orthorhombic Ca1 Mg1 O2 Rh2 (space group Fmmm) by HSE06 -> density of states within about 0.4 eV of the Fermi level 0.288 states/eV per atom
tetragonal Mo1 Nb7 W4 (space group I4/mmm) by BEEF-vdW -> density of states within about 0.4 eV of the Fermi level 0.871 states/eV per atom
Hf2ZrTa3Cr6 (space group Cmmm) by r2SCAN+rVV10 -> density of states within about 0.4 eV of the Fermi level 0.884 states/eV per atom, spin polarisation near the Fermi level -75.31 %, largest spin moment on one atom 1.751 μB
trigonal In2 Mg1 Pd3 (space group P-3m1) by LDA -> density of states within about 0.4 eV of the Fermi level 0.348 states/eV per atom, energy of mixing from PdIn and PdMg in the Pm-3m structure -51.07 meV/atom
trigonal Mo3 S6 Sn1 Te2 (space group P3m1) by r2SCAN+D3(BJ) -> density of states within about 0.4 eV of the Fermi level 0.103 states/eV per atom, elastic constant C11 180.4 GPa, elastic constant C12 48.25 GPa, elastic constant C13 11.18 GPa, elastic constant C33 50.21 GPa, elastic constant C44 -5.77 GPa
trigonal As1 B1 Ga1 Sb1 (space group P3m1) by GGA-PBEsol (remark: doubtful) -> density of states within about 0.4 eV of the Fermi level 0.162 states/eV per atom
tetragonal Pt1 Ru1 (space group P4/mmm) by r²SCAN -> density of states within about 0.4 eV of the Fermi level 1.298 states/eV per atom, shear modulus (Hill average) 161.5 GPa, Young's modulus (Hill average) 412.3 GPa, highest zone-centre vibration of the computed cell 206.0 cm⁻¹, Poisson's ratio (Hill average) 0.277, longitudinal speed of sound in a polycrystal 5.532 km/s
orthorhombic Mo3 Nb4 Pt1 (space group Pmmm) by HSE06 -> density of states within about 0.4 eV of the Fermi level 0.516 states/eV per atom
orthorhombic Ag1 Pt3 (space group Cmmm) by r²SCAN -> density of states within about 0.4 eV of the Fermi level 0.820 states/eV per atom, highest zone-centre vibration of the computed cell 215.6 cm⁻¹
tetragonal Hf1 N4 Ta4 Zr3 (space group I4mm) by HSE06 -> density of states within about 0.4 eV of the Fermi level 0.333 states/eV per atom
orthorhombic Al1 B2 In1 Sb4 (space group Pmm2) by r2SCAN+SOC -> density of states within about 0.4 eV of the Fermi level 0.074 states/eV per atom
TiAlCo2 (space group P4/mmm) by AM05 -> density of states within about 0.4 eV of the Fermi level 0.736 states/eV per atom, spin polarisation near the Fermi level 12.96 %, largest spin moment on one atom 0.389 μB; vs expt.: TiAlCo2 (Fm-3m): ordered moment 0.35 μB (for Co)
orthorhombic Au3 Cu5 (space group Cmmm) by LDA -> density of states within about 0.4 eV of the Fermi level 0.288 states/eV per atom
Au3Sn2Pb (space group R32) by N12 -> density of states within about 0.4 eV of the Fermi level 0.360 states/eV per atom
Ti6W3NiPd2 (space group Immm) by r²SCAN -> density of states within about 0.4 eV of the Fermi level 0.562 states/eV per atom, highest zone-centre vibration of the computed cell 304.2 cm⁻¹, energy of mixing from Ti2WNi and Ti2WPd in the Fm-3m structure 1.408 meV/atom
cubic Cr1 Se2 (space group Pa-3), lattice fixed to that of CrS₂ by HISS -> density of states within about 0.4 eV of the Fermi level 0.087 states/eV per atom, spin polarisation near the Fermi level 20.59 %, largest spin moment on one atom 2.764 μB
tetragonal In2 Mg1 O1 Y1 (space group P4/mmm) by r²SCAN -> density of states within about 0.4 eV of the Fermi level 0.425 states/eV per atom, highest zone-centre vibration of the computed cell 376.7 cm⁻¹
Ti6Nb2PdPt3 (space group I4mm) by GGA-PBEsol -> density of states within about 0.4 eV of the Fermi level 1.143 states/eV per atom, highest zone-centre vibration of the computed cell 283.1 cm⁻¹
hexagonal O6 Ti1 Zr5 (space group P-6) by GGA-PBEsol -> density of states within about 0.4 eV of the Fermi level 0.158 states/eV per atom, shear modulus (Hill average) 122.9 GPa, Young's modulus (Hill average) 309.6 GPa, highest zone-centre vibration of the computed cell 554.5 cm⁻¹, energy of mixing from TiO and ZrO in the P-62m structure 21.46 meV/atom, Poisson's ratio (Hill average) 0.260
FePt2Ni (space group C2/m) by r²SCAN -> density of states within about 0.4 eV of the Fermi level 0.780 states/eV per atom, spin polarisation near the Fermi level -64.18 %, largest spin moment on one atom 3.396 μB
trigonal As1 Bi1 Hg1 (space group P3m1) by HSE06 -> density of states within about 0.4 eV of the Fermi level 0.200 states/eV per atom
orthorhombic Pb3 Si5 (space group Pmm2) by HSE12s -> density of states within about 0.4 eV of the Fermi level 0.180 states/eV per atom, highest zone-centre vibration of the computed cell 460.1 cm⁻¹
cubic Nb3 W1 (space group Pm-3n) by vdW-DF3-opt1 -> density of states within about 0.4 eV of the Fermi level 1.221 states/eV per atom
cubic In4 N1 Te3 (space group Pm-3m) by r²SCAN -> density of states within about 0.4 eV of the Fermi level 0.390 states/eV per atom